Calculated properties

When Bi6PdIr (R-3, #148) is calculated with r2SCAN+rVV10, the average volume per atom is 27.4 A^3/atom.
When Zn2PdBa2 (C2/m, #12) is calculated with DFT (r2SCAN), the average volume per atom is 30.2 A^3/atom.
When Ta2FeSrN4 (Cmcm, #63) is calculated with DFT (r2SCAN), the average volume per atom is 11.7 A^3/atom.
When BaCaSn (P63mc) is calculated with DFT (r2SCAN), the average volume per atom is 37.6 A^3/atom.
We ran DFT (r2SCAN) on Nb3Ti3B4 (Amm2, #38) and found that its average volume per atom is 12.2 A^3/atom.
When IrCu2 (P-3m1) is calculated with DFT (r2SCAN), the average volume per atom is 12.7 A^3/atom.
We ran DFT (r2SCAN) on PtPdCo2 (P4/nmm, #129) and found that its average volume per atom is 13.2 A^3/atom.
When C10H22N2O (C2/c, #15) is calculated with r2SCAN+rVV10, the average volume per atom is 7.3 A^3/atom.
We ran DFT (r2SCAN) on CuIr2Ge (Fm-3m, #225) and found that its average volume per atom is 13.3 A^3/atom.
When IrFe4 (I4/m, #87) is calculated with DFT (r2SCAN), the average volume per atom is 12.4 A^3/atom.
When Ti2Pb2BaO7 (R32, #155) is calculated with DFT (r2SCAN), the average volume per atom is 19.2 A^3/atom.
When BiSnTi6 (Pm-3, #200) is calculated with DFT (r2SCAN), the average volume per atom is 18.5 A^3/atom.
We ran DFT (r2SCAN) on ScCuAuIn (F-43m) and found that its average volume per atom is 17.7 A^3/atom.
When Al3Cu2FeZr2Sc (Amm2, #38) is calculated with DFT (r2SCAN), the average volume per atom is 16.5 A^3/atom.
We ran r2SCAN+rVV10 on Ba3K2I8 (C2/m, #12) and found that its average volume per atom is 53.7 A^3/atom.
When GeSeBr (C2/m, #12) is calculated with r2SCAN+rVV10, the average volume per atom is 31.3 A^3/atom.
We ran DFT (r2SCAN) on RuNiY2 (P4/mmm, #123) and found that its average volume per atom is 19.4 A^3/atom.
When Rh2SrO4 (I41, #80) is calculated with DFT (r2SCAN), the average volume per atom is 13.1 A^3/atom.
We ran DFT (r2SCAN) on Ru3Ni3Nb2 (Pmmm, #47) and found that its average volume per atom is 13.3 A^3/atom.
We ran r2SCAN+U+rVV10 on MnPbCsCl6 (P1, #1) and found that its average volume per atom is 28.0 A^3/atom.
We ran DFT (r2SCAN) on Ir6Ta7B8 (P6/m, #175) and found that its average volume per atom is 11.9 A^3/atom.
When VCeNa2Cl8 (P2/m, #10) is calculated with r2SCAN+U+rVV10, the average volume per atom is 25.5 A^3/atom.
We ran DFT (r2SCAN) on Ag2HfP2O8 (P-3, #147) and found that its average volume per atom is 14.2 A^3/atom.
We ran DFT (r2SCAN) on Cu2LiNaF8 (I422, #97) and found that its average volume per atom is 11.2 A^3/atom.
We ran DFT (r2SCAN) on Na4Np3PuS8 (R-3m) and found that its average volume per atom is 24.0 A^3/atom.
When Zr6N (P-31m, #162) is calculated with DFT (r2SCAN), the average volume per atom is 20.7 A^3/atom.
We ran r2SCAN+rVV10 on NpPa2Na3Se6 (C2/m, #12) and found that its average volume per atom is 25.8 A^3/atom.
When BaSb2 (Pc, #7) is calculated with r2SCAN+rVV10, the average volume per atom is 36.7 A^3/atom. Measurements on BaSb2 (P21/m) find a volume of 35.13 Å³/atom (diffraction).
We ran DFT (r2SCAN) on TlAgF2 (Amm2) and found that its average volume per atom is 16.8 A^3/atom.
We ran r2SCAN+rVV10 on AuRbBr2Cl (C2/m, #12) and found that its average volume per atom is 30.8 A^3/atom.
When K2ZnCl4 (potassium tetrachlorozincate) (Pna21, #33) is calculated with r2SCAN+rVV10, the average volume per atom is 27.4 A^3/atom. In the lab, K2ZnCl4 (Pnma) shows a volume of 27.97 Å³/atom (diffraction).
We ran r2SCAN+U on Tl3Co2PaO6 (C2/m) and found that its average volume per atom is 15.0 A^3/atom.